## cubic BaF2 (space group Fm-3m)
BEEF-vdW results
elastic stiffness coefficient c33: 81.7 GPa
elastic stiffness coefficient c44: 21.6 GPa
elastic stiffness coefficient c66: 21.6 GPa
experiment: C44 25.68 GPa (single crystal, 298 K)

## orthorhombic BaMnF4 (space group Cmc2_1, No. 36)
PBE0 results
isotropic modulus of rigidity: 23.4 GPa
aggregate Young's modulus: 61.7 GPa
Poisson's ratio (polycrystalline average): 0.319
elastic stiffness coefficient c11: 133 GPa
elastic stiffness coefficient c12: 36.5 GPa
elastic stiffness coefficient c13: 57.7 GPa

## rhombohedral Bi2Te3 (space group R-3m, No. 166)
B3LYP results
remark: it relaxed far from the starting structure; from a calculation that gave no moduli
elastic stiffness coefficient c11: 39.8 GPa
elastic stiffness coefficient c12: 9.3 GPa
elastic stiffness coefficient c13: 0.4 GPa
elastic stiffness coefficient c33: 0.4 GPa
elastic stiffness coefficient c44: -0.1 GPa
elastic stiffness coefficient c66: 15.2 GPa
experiment: C11 68.5 GPa (280 K, ultrasound), C12 21.77 GPa (single crystal, 300 K), C13 27.04 GPa (single crystal, 300 K), C33 47.68 GPa (single crystal, 300 K), C44 27.38 GPa (single crystal, 300 K), C66 23.35 GPa (single crystal, 300 K, sound velocity)

## SrIn2As2 (space group P63/mmc)
MS2 results
bulk modulus: 50 GPa